DFT results

| Crystal | Space group | System | Method | Remark | Result | measured |
|---|---|---|---|---|---|---|
| dolomite calcium magnesium carbonate | No. 148 | - | HSE06+D3 | - | static dielectric constant 7.3 | static permittivity 8 (dolomite) |
| spinel tin nitride | - | - | HSE06, corrected for spin-orbit coupling | - | formation energy 0.24 eV per atom | - |
| YbB6 | Pm-3m | - | vdW-DF3-opt2 | - | volume 9.9 Å³ per atom | - |
| Li2SO4·H2O | No. 4 | at the r2SCAN+rVV10 geometry | DFT-r2SCAN | of the electrons alone, at long wavelengths | refractive index 1.49; birefringence 0.0344 | refractive index 1.477 (monoclinic, at 589 nm, middle principal value), size of the birefringence 0.024 (single crystal, at 1064 nm) |
| eitelite Na2MgC2O6 | - | - | r2SCAN0 | - | lattice constant a 4.895 Å; lattice constant c 16.188 Å | a = 4.942, c = 16.406 Å (eitelite) |
| Sr-åkermanite (strontium magnesium disilicate) | - | - | HSE06+D3 | - | lattice constant a 7.941 Å; lattice constant c 5.124 Å | a = 8.01, c = 5.164 Å (powder X-ray diffraction) |
| Zn2EuP2 | No. 164 | - | DFT-PBE | - | longitudinal speed of sound 4.60 km/s; transverse speed of sound 2.70 km/s; Debye temperature 328 K | - |
| tetragonal bismuth oxychloride | - | - | DFT-PBEsol | - | volume 18.5 Å³ per atom | volume 18.49 Å³/atom (293 K, diffraction) |
| zinc-blende boron phosphide | - | - | DFT-PBEsol | without LO-TO splitting | highest zone-center phonon 812 cm⁻¹ | highest zone-centre phonon 794 cm⁻¹ (zinc blende, 300 K, Raman scattering) |
| aluminum chloride | No. 12 | - | BLYP | it relaxed far from the starting structure | lattice constant a 6.135 Å; lattice constant b 10.626 Å; lattice constant c 10.768 Å; cell angle β 100.95 degrees | a = 5.914, b = 10.234, c = 6.148 Å (diffraction structure refinement, on the paper's own axes) |
| TiBi12O20 | No. 197 | - | DFT-r2SCAN | - | elastic constant C33 127 GPa; elastic constant C44 23.5 GPa; elastic constant C66 23.5 GPa | C44 25 GPa (295 K, piezoelectric resonance) |
| half-Heusler HfCoSb | F-43m | - | rev-vdW-DF2 | - | formation energy -0.70 eV per atom | - |
| Bi2Sr2O5 | No. 62 | using the r²SCAN-relaxed structure | B3LYP | - | theoretical least direct gap 3.73 eV | - |
| Heusler SnZrNi2 | - | - | HSE06+D3 | - | volume 14.6 Å³ per atom | volume 15.38 Å³/atom (diffraction) |
| AlB2-type niobium diboride | - | - | r2SCAN+D4 | - | formation energy -0.80 eV per atom | formation enthalpy -251 kJ/mol |
| rock-salt magnesium sulfide | - | - | revPBE | - | electronic permittivity 5.33 | electronic permittivity 5.11 (rock-salt) |